DFT results

Compound & Symmetry & Case & Theory & Remark & Result & measured \\
\hline
Be2 Cl1 N2 Sc1 & P$\bar{6}$m2 & - & SevenNet-l3i5+D3(BJ) (machine-learned potential) & - & shear modulus (Hill average) 78.30 GPa; Young's modulus (Hill average) 204.4 GPa; elastic constant C11 287.0 GPa; elastic constant C12 119.8 GPa; elastic constant C13 76.68 GPa; elastic constant C33 470.5 GPa & - \\
WZ InAs & - & - & DFT-PBEsol & doubtful & shear modulus (Hill average) 24.47 GPa; Young's modulus (Hill average) 64.00 GPa; elastic constant C11 90.08 GPa; elastic constant C12 44.14 GPa; elastic constant C13 30.54 GPa; elastic constant C33 108.7 GPa & InAs (F-43m): shear modulus = 29.5 GPa (isotropic average of measured elastic constants), Young's modulus = 76 GPa (polycrystal) \\
Ge1 Ni1 Ru1 Si1 & Pm & - & MACE-MPA-0 (machine-learned potential) & - & shear modulus (Hill average) 82.10 GPa; Young's modulus (Hill average) 210.4 GPa & - \\
RhCo2 & C2/m & - & PET-OMat-S (machine-learned potential) & - & shear modulus (Hill average) 90.34 GPa; Young's modulus (Hill average) 212.1 GPa; Poisson's ratio (Hill average) 0.174; longitudinal speed of sound in a polycrystal 4.754 km/s; transverse speed of sound in a polycrystal 2.987 km/s; elastic Debye temperature 426.8 K & - \\
Bi1 Cs2 Cu1 F6 & P4/mmm & - & DFT-PBEsol & - & shear modulus (Hill average) 15.20 GPa; Young's modulus (Hill average) 39.12 GPa; elastic constant C11 108.2 GPa; elastic constant C12 30.84 GPa; elastic constant C13 17.82 GPa; elastic constant C33 20.38 GPa & - \\
Pt3 Si4 Ti1 & Pm & - & PET-MAD-S 1.6 (machine-learned potential) & - & shear modulus (Hill average) 62.34 GPa; Young's modulus (Hill average) 164.5 GPa; Poisson's ratio (Hill average) 0.320; longitudinal speed of sound in a polycrystal 4.808 km/s; transverse speed of sound in a polycrystal 2.476 km/s; elastic Debye temperature 333.1 K & - \\
ordered AlP$_{0.5}$As$_{0.5}$ & P3m1 & - & GFN1-xTB (tight binding) & - & shear modulus (Hill average) 32.74 GPa; Young's modulus (Hill average) 84.81 GPa; elastic constant C11 120.9 GPa; elastic constant C12 47.53 GPa; elastic constant C13 38.85 GPa; elastic constant C33 128.6 GPa & - \\
TaW & Pm-3m & - & EAM (force field) & - & shear modulus (Hill average) 103.2 GPa; Young's modulus (Hill average) 271.1 GPa; energy relative to the Imma structure 22.61 meV/atom; Poisson's ratio (Hill average) 0.314; longitudinal speed of sound in a polycrystal 4.590 km/s; transverse speed of sound in a polycrystal 2.390 km/s & - \\
Ga2 N3 Y1 & P$\bar{3}$m1 & - & DFT-PBE & - & shear modulus (Hill average) 71.56 GPa; Young's modulus (Hill average) 189.1 GPa; elastic constant C11 320.8 GPa; elastic constant C12 124.0 GPa; elastic constant C13 81.88 GPa & - \\
Al1 N1 & - & - & DFT-PBE & - & shear modulus (Hill average) 119.0 GPa; Young's modulus (Hill average) 296.6 GPa; energy relative to the rocksalt structure -163.9 meV/atom; Poisson's ratio (Hill average) 0.246; Vickers hardness (empirical estimate) 17.97 GPa & shear modulus = 127 GPa (ceramic, hot pressed, 1% porosity), Young's modulus = 310 GPa (ceramic, 99.8% pure), Poisson's ratio = 0.23 (wurtzite, ceramic), microindentation hardness = 12 GPa (hexagonal) \\
O2 W1 & R3m & - & PBE+D3(BJ) & - & shear modulus (Hill average) 62.68 GPa; Young's modulus (Hill average) 158.1 GPa; energy relative to the P63/mmc structure -0.33 meV/atom & - \\
ordered Na$_{0.5}$Li$_{0.5}$NiO$_2$ & P2/m & - & MACE-MPA-0 (machine-learned potential) & - & shear modulus (Hill average) 66.26 GPa; Young's modulus (Hill average) 165.0 GPa; Poisson's ratio (Hill average) 0.245; longitudinal speed of sound in a polycrystal 6.436 km/s; transverse speed of sound in a polycrystal 3.740 km/s; elastic Debye temperature 588.4 K & - \\
ordered Ta$_{0.5}$Nb$_{0.5}$As$_{0.25}$P$_{0.75}$ & Cm & - & PET-MAD-S 1.6 (machine-learned potential) & - & shear modulus (Hill average) 100.9 GPa; Young's modulus (Hill average) 252.4 GPa & - \\
Sc4GaN5 & I4/m & - & MACE-MPA-0 (machine-learned potential) & - & shear modulus (Hill average) 131.7 GPa; Young's modulus (Hill average) 322.6 GPa; elastic constant C11 355.7 GPa; elastic constant C12 118.8 GPa; elastic constant C13 114.3 GPa; elastic constant C33 353.6 GPa & - \\
Fe1 Mn1 Ni3 Pt3 & P4mm & - & SevenNet-l3i5 (machine-learned potential) & - & shear modulus (Hill average) 70.55 GPa; Young's modulus (Hill average) 194.5 GPa; elastic constant C11 367.2 GPa; elastic constant C12 247.4 GPa; elastic constant C13 229.7 GPa; elastic constant C33 291.2 GPa & - \\
Co2 Fe5 Ni1 Pt2 & P4/mmm & - & SevenNet-l3i5 (machine-learned potential) & doubtful: it relaxed to a cell whose proportions differ from the given one's by over 8% & shear modulus (Hill average) 50.52 GPa; Young's modulus (Hill average) 130.4 GPa; elastic constant C11 174.4 GPa; elastic constant C12 14.28 GPa; elastic constant C13 102.2 GPa; elastic constant C33 242.6 GPa & - \\
Ag1 In1 S1 Te1 & P1 & P1 ordered phase, 58% dissimilar pairs & MACE-MPA-0+D3(BJ) (machine-learned potential) & - & shear modulus (Hill average) 10.45 GPa; Young's modulus (Hill average) 29.05 GPa; highest zone-centre vibration of the computed cell 293.0 cm⁻¹; energy relative to the I212121 order 1.714 meV/atom; Poisson's ratio (Hill average) 0.391; longitudinal speed of sound in a polycrystal 3.241 km/s & - \\
CoNi3Sn8 & P4/mmm & - & SevenNet-l3i5 (machine-learned potential) & - & shear modulus (Hill average) 19.95 GPa; Young's modulus (Hill average) 55.19 GPa; elastic constant C11 104.8 GPa; elastic constant C12 75.19 GPa; elastic constant C13 56.56 GPa; elastic constant C33 122.2 GPa & - \\
ordered InTe$_{0.25}$Se$_{0.25}$S$_{0.5}$ & P3m1 & - & DFT (LDA) & - & shear modulus (Hill average) 18.56 GPa; Young's modulus (Hill average) 47.51 GPa; elastic constant C11 70.86 GPa; elastic constant C12 26.36 GPa; elastic constant C13 22.09 GPa; elastic constant C33 48.38 GPa & - \\
Al1 W3 & Pm$\bar{3}$n & - & PET-OMAD-S (machine-learned potential) & - & shear modulus (Hill average) 128.9 GPa; Young's modulus (Hill average) 329.4 GPa; elastic constant C11 483.0 GPa; elastic constant C12 129.4 GPa; elastic constant C44 104.1 GPa; Poisson's ratio (Hill average) 0.278 & - \\
ordered ZnSe$_{0.4}$Te$_{0.6}$ & R3m & - & PET-OMat-S (machine-learned potential) & - & shear modulus (Hill average) 22.40 GPa; Young's modulus (Hill average) 57.83 GPa; elastic constant C11 81.17 GPa; elastic constant C12 30.78 GPa; elastic constant C13 25.41 GPa; elastic constant C33 88.76 GPa & - \\
Na2TiO3 & Immm & - & DFT-PBEsol & - & shear modulus (Hill average) 81.55 GPa; Young's modulus (Hill average) 197.2 GPa; Poisson's ratio (Hill average) 0.209; longitudinal speed of sound in a polycrystal 7.726 km/s; transverse speed of sound in a polycrystal 4.687 km/s & - \\
ordered In$_{0.4}$Ga$_{0.4}$Al$_{0.2}$Sb & R3m & - & MACE-MPA-0+D3(BJ) (machine-learned potential) & - & shear modulus (Hill average) 21.27 GPa; Young's modulus (Hill average) 55.89 GPa; elastic constant C11 84.33 GPa; elastic constant C12 34.37 GPa; elastic constant C13 29.62 GPa; elastic constant C33 95.21 GPa & - \\
Lu1 Nb1 O4 & P2/c & - & MACE-MPA-0 (machine-learned potential) & - & shear modulus (Hill average) 61.40 GPa; Young's modulus (Hill average) 161.9 GPa; Poisson's ratio (Hill average) 0.318; longitudinal speed of sound in a polycrystal 5.498 km/s; transverse speed of sound in a polycrystal 2.841 km/s; elastic Debye temperature 412.8 K & - \\
L12 Pt3Fe & Pm-3m & - & PET-OMat-S (machine-learned potential) & not the ground state & shear modulus (Hill average) 80.54 GPa; Young's modulus (Hill average) 213.6 GPa; elastic constant C11 275.8 GPa; elastic constant C12 169.1 GPa; elastic constant C44 106.1 GPa; Poisson's ratio (Hill average) 0.326 & - \\
Cl6 Pb1 Rb2 & Fm$\bar{3}$m & - & PBEsol+D3(BJ) & - & shear modulus (Hill average) 9.55 GPa; Young's modulus (Hill average) 24.61 GPa; elastic constant C11 27.71 GPa; elastic constant C12 15.31 GPa; elastic constant C44 12.75 GPa & - \\
ordered NiGe$_{0.25}$Si$_{0.75}$ & Pm & - & SevenNet-l3i5 (machine-learned potential) & - & shear modulus (Hill average) 50.57 GPa; Young's modulus (Hill average) 138.3 GPa & - \\
Co1 Ni1 W2 & Pmmm & - & PET-OMat-S (machine-learned potential) & - & shear modulus (Hill average) 97.08 GPa; Young's modulus (Hill average) 258.2 GPa; Poisson's ratio (Hill average) 0.330; longitudinal speed of sound in a polycrystal 5.019 km/s; transverse speed of sound in a polycrystal 2.529 km/s; elastic Debye temperature 356.6 K & - \\
Na3 P1 S2 Se2 & Cc & ordered, space group Cc & MACE-MPA-0 (machine-learned potential) & - & shear modulus (Hill average) 6.97 GPa; Young's modulus (Hill average) 18.87 GPa; highest zone-centre vibration of the computed cell 488.1 cm⁻¹ & - \\
Co1 Lu1 Mn1 Si2 & I$\bar{4}$m2 & - & SevenNet-0 (machine-learned potential) & - & shear modulus (Hill average) 53.34 GPa; Young's modulus (Hill average) 142.6 GPa; elastic constant C11 198.3 GPa; elastic constant C12 114.3 GPa; elastic constant C13 120.9 GPa; elastic constant C33 202.3 GPa & - \\
spinel CdAl$_2$S$_4$ & - & - & DFT-PBEsol & - & shear modulus (Hill average) 34.74 GPa; Young's modulus (Hill average) 91.96 GPa; elastic constant C11 110.7 GPa; elastic constant C12 74.92 GPa; elastic constant C44 54.04 GPa & - \\
KAgGeF6 & F-43m & - & PET-MAD-S 1.6 (machine-learned potential) & - & shear modulus (Hill average) 13.26 GPa; Young's modulus (Hill average) 36.45 GPa; elastic constant C11 83.26 GPa; elastic constant C12 30.91 GPa; elastic constant C44 8.10 GPa; Poisson's ratio (Hill average) 0.374 & - \\